Computed values

[r²SCAN+U, scaled to measurement] monoclinic NaMgZnBeScSe5 (Pm), ion: Mn2+: r2SCAN+U-derived photon energy of Mn(II) emission = 1.82 eV
[r²SCAN] Ho3Pt2 (P4/mbm), (221) surface: electron work function = 3.2 eV
[r²SCAN] orthorhombic Pd5PtSnSi2 (P212121): volume = 15 Å³/atom
[r²SCAN+rVV10] monoclinic MgSc4In5Te10 (C2/m): bulk modulus B = 40 GPa
[r²SCAN+rVV10] Bi2TeS2 (Pnma), (301) surface: surface energy per unit area = 0.3 J m-2
[r²SCAN] rhombohedral LiAu14Zn10In3 (R3): magnetization M = 0.0 μB/atom
[HSE] tetragonal CdAl2S4 (I-42m): theoretical min. direct gap = 3.77 eV, theoretical band gap including spin-orbit coupling = 3.68 eV; vs measured: CdAl2S4 (tetragonal, I-4): band gap = 4.2 eV (approximate)
[the study of adsorption in HSE06+D4 (starting from r²SCAN's structures)] (001) monoclinic BaSrC3 surface (C2/m): adsorption energy of oxygen from HSE06 with the D4 dispersion correction = 0.09 eV, adsorption energy of sulfur from HSE06 with the D4 dispersion correction = -1.81 eV, HSE06+D4 adsorption energy difference (O minus S) = 1.91 eV
[r²SCAN] orthorhombic RuRh (Pmma): magnetization M = 0.0 μB/atom
[r²SCAN] (001) monoclinic Cu3Al10Se17 surface (C2), slab: large: adsorption energy E_ads of F at the r2SCAN level = -0.88 eV
[r²SCAN] Gd2BiO2 (I4/mmm): crystallographic density Dx = 8.85 g/cm³, formation energy ΔEcp relative to the most competing phases = -93 meV/atom, atomisation energy per atom = 6.07 eV atom⁻¹, DOS(EF) = 0.13 per eV per atom
[r²SCAN] hexagonal Rh5Ge3 (P63/mcm): E_f = -0.4 eV atom⁻¹
[r²SCAN] ZrV2N3 (Immm): shear elastic modulus = 160 GPa, E-modulus = 395 GPa
[r²SCAN] rhombohedral WB6O12 (R-3): volume = 13 Å³/atom
[HSE] tetragonal garnet CaGeO3: E_f = -2.4 eV atom⁻¹; vs measured: CaGeO3 (P-1): formation enthalpy = -1280 kJ/mol, or -2.66 eV/atom (298 K, thermochemical tables)
[r²SCAN] triclinic Zn18GaHf5Zr15N40 (P1): shear elastic modulus = 86 GPa, E-modulus = 222 GPa
[r²SCAN] CuPt2O3 (Cccm): volume = 12 Å³/atom
[r²SCAN+rVV10] (111) orthorhombic In4AsP3 surface (Amm2): surface energy per unit area = 0.9 J m-2
[r²SCAN] (210) cubic KBiTe2 surface (Fd-3m): surface energy per unit area = 0.2 J m-2
[r²SCAN] orthorhombic Zr2Sn (Pnma): crystallographic density Dx = 7.18 g/cm³, formation energy ΔEcp relative to the most competing phases = 78 meV/atom, atomisation energy per atom = 5.37 eV atom⁻¹, DOS(EF) = 0.64 per eV per atom
[HSE] orthorhombic CsPd2Sb (Pmmn): theoretical band gap = 0.0 eV
[r²SCAN] rhombohedral KSc2PaS4 (R-3m): E_f = -2.0 eV atom⁻¹
[r²SCAN] cubic Ba3Pt4Zn4 (I-43m): magnetization M = 0.0 μB/atom
[r²SCANh] Sc31GaSe32S16 (C2/m): E_f = -2.0 eV atom⁻¹
[HSE06 with spin-orbit coupling] tetragonal MgHgTe2 (I-42d): offset of the lowest direct bandgap above the fundamental bandgap (HSE06 hybrid functional with spin–orbit interaction) = 0.00 eV, HSE06 energy gap without minus with spin-orbit interaction = 0.29 eV
[r²SCAN] trigonal HfCu2P2 (P-3m1): volume = 15 Å³/atom
[r²SCAN] tetragonal HfZrO4 (I-4m2): formation energy ΔEcp relative to the most competing phases = 41 meV/atom
[r²SCAN+rVV10] orthorhombic SnS (Pca21): crystallographic density Dx = 4.63 g/cm³, formation energy ΔEcp relative to the most competing phases = 51 meV/atom, atomisation energy per atom = 3.74 eV atom⁻¹; vs measured: SnS (Pnma): cohesive energy = 682 kJ/mol, or 3.53 eV per atom (heats of formation); SnS (herzenbergite, Pnma): density = 5.22 g/cm³
[r²SCAN] (221) cubic TiFe3Co8Ge4 surface (Pm-3m): surface energy per unit area = 2.4 J m-2
[r²SCAN+rVV10] tetragonal In3GaP4 (P-4m2): magnetization M = 0.0 μB/atom
[r²SCAN] Cs2Hf4Sb4ON (P4/mmm): magnetization M = 0.0 μB/atom
[r²SCAN] (11-20) rhombohedral LiCa3SbO6 surface (R-3c): surface energy per unit area = 1.1 J m-2